DFT results

We ran r²SCAN on t-zirconium dioxide and found that its lattice thermal conductivity κa at room temperature from r2SCAN BTE calculations is 5.49 W/mK, its lattice contribution to the thermal conductivity along b at room temperature (Boltzmann transport, r2SCAN meta-GGA) is 5.49 W/mK, its κL along c at room temperature (r2SCAN-BTE) is 3.93 W/mK, its Λ50 at room temperature (phonon BTE, r2SCAN) is 2.6 nm, its directionally averaged lattice thermal conductivity κl at room temperature for a monoisotopic composition (Peierls–Boltzmann equation, r2SCAN) is 4.99 W/mK and its four-phonon scattering fraction for heat-carrying modes at room temperature from the Boltzmann transport equation with r2SCAN is 11.4 %. As measured, ZrO2 (P42/nmc) has a thermal conductivity of 2.5 W/(m K) (tetragonal, ceramic, 293 K, Y2O3-stabilised (Y-TZP)) and a thermal conductivity of 2.3 W/(m K) (TZP ceramic).

We ran r2SCAN+DMFT at 600 K with a U on the anions on SrRuO4 [I41/a] (double counting: following, bands: r2scan, kelvin: 600, wavelength: 633) and found that its DMFT-calculated reflectivity R at λ = 633 nm is 13 %, its α_DMFT(λ = 633 nm) is 0.1 per μm, its DMFT absorption onset (α = 5 μm⁻¹) in the insulating state is 0.8 eV and its α_sol (200 nm insulator film, DMFT) is 27 %.

We ran r²SCAN on Hf15CaO31 [#1] and found that its bulk modulus is 203 GPa.

We ran r²SCAN on AlSc3 [#194] and found that its formation energy is -0.3 eV per atom.

When Sc2ZnS4 [#227] is calculated with derived from AMSET without the carriers' screening of phonons (r2SCAN's bands fitted to HSE06's, with spin-orbit coupling), and from the phonons' Boltzmann equation (r2SCAN+rVV10), the dimensionless figure of merit at 600 K, optimized over hole concentration, with the phonon thermal conductivity scaled from 300 K is 0.12.

We ran Boltzmann equation in r2SCAN on ZrTe4 [#124] (remark: without scattering by electrons; metallic, and in good metals electrons carry most of the heat; the lattice part leaves out scattering by electrons, so may be too high) and found that its electronic thermal conductivity at room temperature from the Wiedemann–Franz law (r2SCAN) is 8.10 W/mK, its κL,max/κL,min at room temperature (r2SCAN, BTE) is 1.62, its κ_lat along the lowest-conductivity axis (T = 300 K, BTE, r²SCAN) is 3.29 W/mK, its average κL at room temperature (BTE, r2SCAN) is 3.96 W/mK and its isotropically averaged lattice contribution to the thermal conductivity for a crystallite size of 50 nm at room temperature (DFT, r2SCAN) is 1.9 W/mK.

When Pt2PdSr2 [#71] is calculated with Ziman's formula (on r2SCAN's electron-phonon coupling, with PBEsol's spin-orbit correction), the temperature coefficient of the phonon-limited resistivity at room temperature (r2SCAN, with any spin-orbit correction) is 0.345 % per K.

When SnN2 [#205] is calculated with r²SCAN, the formation energy is 0.3 eV per atom.

When YBa2F7 [#15] is calculated with r2SCAN0, the atomic volume is 15 Å^3/atom.

When InCuTeS [#24] is calculated with r²SCAN, the calculated minimum vertical gap between the valence and conduction bands is 0.21 eV.

We ran Boltzmann equation in PET-MAD, on a structure that the potential relaxed and DFT didn't on Al2GaP3 [#9] (temperature: 300) and found that its MLIP-BTE ⟨κ_lat⟩ at room temperature is 34.23 W/mK, its lattice thermal conductivity along the most conductive direction at room temperature from the Boltzmann transport equation with a machine-learned potential is 38.17 W/mK, its lowest principal lattice thermal conductivity (LTC) at room temperature from a phonon BTE calculation with a machine learning potential (MLP) is 28.96 W/mK, its κph anisotropy ratio (max/min, 300 K, MLFF + BTE) is 1.32, its directionally averaged lattice thermal conductivity κL of the isotopically pure crystal at room temperature from the phonon BTE with an ML potential is 34.98 W/mK and its average phonon broadening relative to mode frequency at room temperature from the BTE with a machine-learning force field is 0.43 %.

When zircon (ZrSiO4) is calculated with r²SCAN, the percentage of the positive CTE contribution offset by negative-Grüneisen modes at room temperature (r2SCAN) is 15 %, the direction-averaged CLTE at room temperature (full QHA with r2SCAN) is 2.9 ×10⁻⁶ K⁻¹ and the r2SCAN thermal pressure coefficient between 300 and 1000 K is 2.62 MPa/K. In experiments on ZrSiO4 (I41/amd), the linear thermal expansion coefficient is 4.2 10⁻⁶/K (zircon, 293 to 1273 K).

When IrMg4Ca [#51] is calculated with r²SCAN, the atomic volume is 23 Å^3/atom.

We ran perturbation theory (r2SCAN) on ottemannite tin sesquisulfide [#62] and found that its electronic contribution to the dielectric constant as entered in AMSET is 8.6.

When IrBiBa2O6 [#148] is calculated with r²SCAN, the modulus of elasticity in shear is 42 GPa and the Young's modulus E is 115 GPa.

When InPtCa [#62] is calculated with r²SCAN, the atomic volume is 22 Å^3/atom. When it is measured, the volume is 22.16 Å³/atom (diffraction).

We ran HSE06 on MgZnSi2P4 [I-4] and found that its calculated E_gap is 2.0 eV.

When B2 ZrCo [Pm-3m] (no spin) is calculated with r²SCAN, the crystal density is 7.89 g/cm³, the atomisation energy per atom is 5.33 eV per atom and the total density of states (TDOS) at EF is 1.161 per eV per atom. Experimentally, ZrCo (Pm-3m) has a density of 7.7 g/cm³.

We ran r2SCAN, with independent particles on Zr2Cr4Si5 [Ibam] and found that its extinction coefficient κ of the film at a wavelength of 365 nm is 2.38 and its thin-film refractive index (n) at λ = 365 nm is 2.95.

We ran r²SCAN on gallium antimonate [#14] and found that its formation energy is -1.8 eV per atom.

We ran r²SCAN on Pt2TiMg [#123] (remark: the magnetic order is undecided) and found that its net spin moment is 0.0 μB per atom.

When Y2BaSe3 [#164] is calculated with r²SCAN, the net spin moment is 0.0 μB per atom.

When InSe2 [#12] is calculated with HSE06+D3, the atomic volume is 25 Å^3/atom.

We ran r²SCAN on In2TiMg [#123] and found that its crystal density is 6.19 g/cm³, its energy above the convex hull of competing phases is -7 meV/atom, its atomisation energy per atom is 3.01 eV per atom and its total density of states (TDOS) at EF is 0.22 per eV per atom.

When VSnO4 [#65] is calculated with r²SCAN, the Λ50 at room temperature (phonon BTE, r2SCAN) is 23.0 nm and the four-phonon scattering fraction for heat-carrying modes at room temperature from the Boltzmann transport equation with r2SCAN is 7.8 %.

When RhSi [Pnma] is calculated with r²SCAN, the modulus of elasticity in shear is 105 GPa and the Young's modulus E is 270 GPa.

We ran r²SCAN on MoFeCa2O6 [#14] and found that its largest atomic magnetic moment is 3.72 Bohr magnetons, its μ_0M_s is 0.41 T, its unsigned degree of spin polarisation at EF is 100 % and its FM stabilisation energy against the most favourable competing order is 37 meV per magnetic atom. As measured, it has an ordered moment of 4 μB (for Fe, neutron diffraction) and a net moment of 0.36 μB/atom (give or take 0.1, with Fe on 4% of the Mo sites, at 5 K, by SQUID magnetometry, on a polycrystal).

When MnCo3B4 [Pm] is calculated with r2SCAN, at 300 K with vibrations, the r2SCAN volume at room temperature including vibrational effects is 7.93 Å^3/atom.

When barium tellurate [#60] is calculated with HSE06, the calculated minimum vertical gap between the valence and conduction bands is 4.27 eV.

We ran HSE06 with spin-orbit coupling on antifluorite Li2Te [Fm-3m] and found that its calculated E_gap is 2.9 eV.

When the (11-22) facet of ZnHf5Sb3 [#193] is calculated with r2SCAN+rVV10, the surface formation energy is 1.7 J/m^2.

When the (001) facet of BiY4S2 [#63] is calculated with r²SCAN, the surface formation energy is 1.0 J/m^2.